Calculated properties

## TaMo₅ in P2/m, uniaxially strained by -2% along [100]
PBEsol results
remark: doubtful: it relaxed to a cell whose proportions differ from the given one's by over 8%
volume: 16 Å³ per atom

## Zr₂SiAsTe₂ in P-4m2, ε_biax = +1.5% in the (001) plane
HSE06+D3(BJ) results
remark: doubtful: it relaxed to a cell whose proportions differ from the given one's by over 8%
volume: 21 Å³ per atom

## BaSr₂Ca₂O₅ in C2/m
rigid-ion Morse (force field) results
volume: 16 Å³ per atom

## PtS in P42/mmc, -1.5% biaxial strain in the (100) plane
r2SCAN results
volume: 18 Å³ per atom
measured: unstrained PtS (P42/mmc): volume = 18.36 Å³/atom (diffraction)

## Ni₂B in I4/mcm, uniaxially strained by +1.2% along [001]
HISS results
volume: 8 Å³ per atom
measured: unstrained Ni2B (I4/mcm): volume = 8.82 Å³/atom (diffraction)

## Mg5InAl in P4/mmm
SCAN+rVV10 results
volume: 23 Å³ per atom

## LiGaSeS in I2₁2₁2₁
optB88-vdW results
volume: 22 Å³ per atom

## Ga₂BAs₃ in P3m1
PET-OMAD-S (machine-learned potential) results
volume: 20 Å³ per atom

## Cs4Zn2SnSi in Amm2
HSE06 results
volume: 42 Å³ per atom

## PF₃ in Ama2, at 1 GPa
SCAN+rVV10 results
remark: doubtful: the pseudopotential, basis or grid may have caused an error
volume: 15 Å³ per atom

## ZrCuSn in P-6m2
SCAN results
volume: 19 Å³ per atom

## NiAs-type MgSe in P6₃/mmc
MACE-MPA-0+D3(BJ) (machine-learned potential) results
volume: 20 Å³ per atom

## ScZr₄Cd in Cmmm
r2SCAN results
remark: doubtful: it relaxed to a cell whose proportions differ from the given one's by over 8%
volume: 23 Å³ per atom

## PdCuSc2 in Fm-3m
rSCAN results
volume: 17 Å³ per atom

## TiPdNiSi in F-43m
OFR2 results
volume: 13 Å³ per atom

## Nb₂Ge in P-62m
r²SCAN+SOC results
volume: 17 Å³ per atom

## CaWS₄ in I4₁/a
PET-OMat-S (machine-learned potential) results
volume: 25 Å³ per atom

## TiGe in P6₃/mmc
PET-OMAD-S (machine-learned potential) results
volume: 17 Å³ per atom

## Li2Be2PAs in P4mm
r2SCAN results
volume: 14 Å³ per atom

## B3 BeS, ε_biax = +2% in the (111) plane
MACE-MPA-0 (machine-learned potential) results
volume: 15 Å³ per atom

## HfNb₂TiC₄ in P2/m
vdW-DF results
volume: 12 Å³ per atom

## CrMn₂Ni in P4/mmm
PET-OMat-S (machine-learned potential) results
volume: 12 Å³ per atom

## PdRh2 in I4/mmm
PBEsol results
volume: 14 Å³ per atom

## MgPt₄AgSb in P4/mmm
r²SCAN+SOC results
volume: 17 Å³ per atom

## NbWSi in Fmmm
r2SCAN results
volume: 15 Å³ per atom

## cubic CsCdCl₃ in Pm-3m, ε_biax = +1.5% in the (001) plane
BLYP results
volume: 33 Å³ per atom
measured: unstrained CsCdCl3 (Pm-3m): volume = 28.12 Å³/atom (diffraction)

## TiCuGe in P-62m
PBEsol results
volume: 14 Å³ per atom

## CsHSe₃ in P2₁
PBE0 results
volume: 34 Å³ per atom

## Mg₂NaInSe₄ in Cm
PET-MAD-S 1.6 (machine-learned potential) results
volume: 28 Å³ per atom

## V2Al in Cmcm, at 9 GPa
r2SCAN results
volume: 13 Å³ per atom

## CaMo₂O₄ in I4₁/amd, uniaxially strained by +1.2% along [100]
HSE06 results
volume: 12 Å³ per atom

## Pb₆SSe₅ in C2/m, ε_biax = -0.5% in the (100) plane
r2SCAN results
volume: 29 Å³ per atom